Calculated properties

tetragonal AgLiO [I4/mmm, No. 139], initialized in the I4/mmm phase by SevenNet-0 (machine-learned potential) -> energy relative to the R3m structure -196.5 meV/atom
hcp magnesium metal, -2% (0001) biaxial strain by PET-OMAD-S (machine-learned potential) (remark: without LO-TO splitting) -> highest zone-center phonon frequency 262 cm⁻¹ [measured: unstrained Mg (hcp, P63/mmc): highest zone-centre phonon = 7.23 THz (290 K, Γ3+ mode, from force-constant fit to measured phonon data)]
tetragonal hafnia by AM05 -> computed smallest direct gap 4.676 eV [measured: HfO2 (phase not stated): smallest direct gap = 5.9 eV]
monoclinic MoWNb2 [P2/m, No. 10], -1.2% (100) biaxial strain by PET-OMat-S (machine-learned potential) -> volume 16.9 Å³ per atom
hexagonal indium monosulfide [P-6m2, No. 187] by PBE+D3(BJ) -> volume 26.2 Å³ per atom [measured: InS (Pnnm): volume = 23.29 Å³/atom (diffraction)]
orthorhombic InScBaSi2 [Cmmm, No. 65], -1.2% (001) biaxial strain by DFT (LDA) -> density of states within about 0.2 eV of the Fermi level 0.548 states/eV per atom
hexagonal W2CO [P-6m2, No. 187], at p = 15 GPa by AM05 -> density of states within about 0.2 eV of the Fermi level 0.475 states/eV per atom, mean Fermi velocity 5.846 10⁵ m/s
monoclinic SnMn3PbO9 [Cc, No. 9] by DFT-r2SCAN -> largest spin moment on one atom 3.630 μB